Compound & Space group & Case & Functional & Result & measured \\
\hline
Ti2InC & P63/mmc & - & PBEsol & density 6.299 g/cm³; mean distance to the nearest neighbour 2.330 Å; lattice constant a 3.108 Å; lattice constant c 14.03 Å; mean distance from the In site to its 12 nearest neighbours 3.054 Å & density = 6.2 g/cm³ (theoretical density from lattice parameters), a = 3.134, c = 14.077 Å (polycrystal, X-ray diffraction) \\
tetragonal In2NSb & P-4m2, No. 115 & - & PBEsol & density 6.424 g/cm³; mean distance to the nearest neighbour 2.371 Å; mean distance from Sb to its 4 nearest neighbours 2.879 Å; mean distance from N to its 4 nearest neighbours 2.202 Å & - \\
Cu3Au-type HfRh3 & - & - & PBEsol & density 13.70 g/cm³; mean distance to the nearest neighbour 2.754 Å; lattice constant a 3.895 Å; mean distance from the Rh site to its 12 nearest neighbours 2.754 Å & a = 3.912 Å (Cu3Au type) \\
hexagonal AgCu2In intermetallic & P-6m2, No. 187 & - & r2SCAN & density 8.188 g/cm³; mean distance to the nearest neighbour 2.533 Å; lattice constant a 4.122 Å; lattice constant c 4.821 Å; mean distance from the In site to its 6 nearest neighbours 2.670 Å & - \\
cubic LiMgAgSn intermetallic & F-43m, No. 216 & - & PBEsol & density 5.842 g/cm³; mean distance to the nearest neighbour 2.876 Å; lattice constant a 6.643 Å; mean distance from the Ag site to its 8 nearest neighbours 2.876 Å & - \\
VF2 & Fm-3m & - & PBEsol & density 4.482 g/cm³; mean distance to the nearest neighbour 2.204 Å; lattice constant a 5.089 Å; mean distance from the F site to its 4 nearest neighbours 2.204 Å & VF2 (P42/mnm): density = 3.96 g/cm³ (293 K) \\
NaCl-type BrK & - & - & PBEsol & density 2.843 g/cm³; mean distance to the nearest neighbour 3.263 Å; lattice constant a 6.527 Å; mean distance from the K site to its 6 nearest neighbours 3.263 Å & density = 2.75 g/cm³ (rocksalt), a = 6.59 Å (rock salt, single crystal, X-ray diffraction) \\
trigonal Al2BN3 & P-3m1, No. 164 & - & PBEsol & density 4.050 g/cm³; mean distance to the nearest neighbour 1.918 Å; lattice constant a 2.744 Å; lattice constant c 6.717 Å; mean distance from the B site to its 6 nearest neighbours 1.862 Å & - \\
Ru2MoNi & P-6m2 & - & PBEsol & density 11.18 g/cm³; mean distance to the nearest neighbour 2.580 Å; lattice constant a 2.703 Å; lattice constant c 8.374 Å; mean distance from the Mo site to its 12 nearest neighbours 2.689 Å & - \\
TiRh3 & Pm-3m & - & PBEsol & density 10.80 g/cm³; mean distance to the nearest neighbour 2.686 Å; lattice constant a 3.799 Å; mean distance from the Rh site to its 12 nearest neighbours 2.686 Å & density = 10.51 g/cm³, a = 3.823 Å (73 to 80 at% Rh, annealed 1500 C) \\
B2 CoAl & Pm-3m & -0.5% biaxial strain in the (001) plane & PBEsol & density 6.381 g/cm³; mean distance to the nearest neighbour 2.440 Å; shortest distance from Co to its first shell of neighbours 2.440 Å; longest distance from Co to its first shell of neighbours 2.440 Å; strain normal to the (001) plane 0.427 % & unstrained CoAl (B2, Pm-3m): density = 6.14 g/cm³ (from lattice parameters) \\
AgBiO2 & R-3m & - & PBEsol & density 9.714 g/cm³; mean distance to the nearest neighbour 2.439 Å; lattice constant a 3.577 Å; lattice constant c 16.14 Å; mean distance from the O site to its 6 nearest neighbours 2.466 Å & - \\
tetragonal CuRh intermetallic & P4/mmm, No. 123 & - & PBEsol & density 10.96 g/cm³; mean distance to the nearest neighbour 2.605 Å; mean distance from Rh to its 12 nearest neighbours 2.613 Å; mean distance from Cu to its 12 nearest neighbours 2.613 Å & - \\
cubic YTi3N4 (yttrium titanium nitride) & Pm-3m, No. 221 & - & PBEsol & density 5.668 g/cm³; mean distance to the nearest neighbour 2.194 Å; lattice constant a 4.389 Å; mean distance from Y to its 6 nearest neighbours 2.194 Å; mean distance from Ti to its 6 nearest neighbours 2.194 Å & - \\
tetragonal CuZnO2 (copper zinc oxide) & I-42d, No. 122 & - & r2SCAN & density 5.745 g/cm³; mean distance to the nearest neighbour 1.961 Å; lattice constant a 4.566 Å; lattice constant c 8.923 Å; mean distance from the Cu site to its 4 nearest neighbours 1.961 Å & - \\
trigonal TiAgGa2 intermetallic & P3m1, No. 156 & - & r2SCAN & density 7.222 g/cm³; mean distance to the nearest neighbour 2.809 Å; lattice constant a 2.926 Å; lattice constant c 9.154 Å; mean distance from the Ga site to its 12 nearest neighbours 2.875 Å & - \\
Ga2InN3 & P3m1 & - & PBEsol & density 6.465 g/cm³; mean distance to the nearest neighbour 1.969 Å; lattice constant a 3.289 Å; lattice constant c 8.125 Å; mean distance from the In site to its 4 nearest neighbours 2.105 Å & - \\
rhombohedral ordered Hg0.5Zn0.5S & R3m, No. 160 & - & PBEsol & density 6.170 g/cm³; mean distance to the nearest neighbour 2.376 Å; lattice constant a 3.956 Å; lattice constant c 19.66 Å; mean distance from the Hg site to its 4 nearest neighbours 2.515 Å & - \\
cubic Re3Os intermetallic & Pm-3n, No. 223 & - & PBEsol & density 21.28 g/cm³; mean distance to the nearest neighbour 2.517 Å; lattice constant a 4.889 Å; mean distance from the Re site to its 14 nearest neighbours 2.841 Å & - \\
hexagonal NbP2 (niobium phosphide) & P6/mmm, No. 191 & - & r2SCAN & density 5.803 g/cm³; mean distance to the nearest neighbour 2.535 Å; lattice constant a 4.145 Å; lattice constant c 2.979 Å; mean distance from the P site to its 3 nearest neighbours 2.393 Å & NbP2 (C2/m): density = 5.392 g/cm³ (X-ray) \\
trigonal Ti2ZrC3 (titanium zirconium carbide) & P-3m1, No. 164 & - & PBEsol & density 5.689 g/cm³; mean distance to the nearest neighbour 2.197 Å; lattice constant a 3.136 Å; lattice constant c 7.640 Å; mean distance from the Ti site to its 6 nearest neighbours 2.180 Å & - \\
A15 CoV3 & - & - & r2SCAN & density 7.131 g/cm³; mean distance to the nearest neighbour 2.378 Å; lattice constant a 4.620 Å; mean distance from the Co site to its 12 nearest neighbours 2.583 Å & a = 4.675 Å (cubic) \\
hexagonal Ti2Li intermetallic & P63/mmc, No. 194 & - & PBEsol & density 3.602 g/cm³; mean distance to the nearest neighbour 2.634 Å; lattice constant a 4.405 Å; lattice constant c 5.633 Å; mean distance from the Li site to its 11 nearest neighbours 2.792 Å & - \\
cubic V3NbN4 (vanadium niobium nitride) & Pm-3m, No. 221 & - & PBEsol & density 6.908 g/cm³; mean distance to the nearest neighbour 2.085 Å; lattice constant a 4.170 Å; mean distance from the V site to its 6 nearest neighbours 2.085 Å & - \\
Li4I3Cl & Pm-3m & - & PBEsol & density 3.878 g/cm³; mean distance to the nearest neighbour 2.875 Å; lattice constant a 5.750 Å; mean distance from Cl to its 6 nearest neighbours 2.875 Å; mean distance from I to its 6 nearest neighbours 2.875 Å & - \\
zinc blende GaSb & - & - & PBEsol & density 5.563 g/cm³; mean distance to the nearest neighbour 2.648 Å; lattice constant a 6.115 Å; mean distance from the Sb site to its 4 nearest neighbours 2.648 Å & density = 5.614 g/cm³ (zincblende), a = 6.096 Å (300 K) \\
TaRhCoAl & P4mm & - & PBEsol & density 11.47 g/cm³; mean distance to the nearest neighbour 2.534 Å; lattice constant a 2.830 Å; lattice constant c 6.684 Å; mean distance from the Ta site to its 14 nearest neighbours 2.833 Å & - \\
NaCl-type SrTe & - & - & PBEsol & density 4.958 g/cm³; mean distance to the nearest neighbour 3.303 Å; lattice constant a 6.606 Å; mean distance from the Sr site to its 6 nearest neighbours 3.303 Å & density = 4.83 g/cm³ (rock-salt), a = 6.659 Å (rock-salt (B1)) \\
WSiN2 & P3m1 & - & r2SCAN & density 9.592 g/cm³; mean distance to the nearest neighbour 1.816 Å; lattice constant a 2.877 Å; lattice constant c 5.793 Å; mean distance from the Si site to its 4 nearest neighbours 1.741 Å & - \\
Zn4TeO3 & P-43m & - & PBEsol & density 6.036 g/cm³; mean distance to the nearest neighbour 2.103 Å; lattice constant a 4.936 Å; mean distance from Te to its 4 nearest neighbours 2.461 Å; mean distance from O to its 4 nearest neighbours 2.052 Å & - \\
LiMgPdSn & F-43m & - & PBEsol & density 6.415 g/cm³; mean distance to the nearest neighbour 2.783 Å; lattice constant a 6.427 Å; mean distance from the Pd site to its 8 nearest neighbours 2.783 Å & a = 6.42 Å (diffraction) \\
cubic LiHgAs (lithium mercury arsenide) & F-43m, No. 216 & - & PBEsol & density 7.554 g/cm³; mean distance to the nearest neighbour 2.722 Å; lattice constant a 6.286 Å; mean distance from the Hg site to its 4 nearest neighbours 2.722 Å & - \\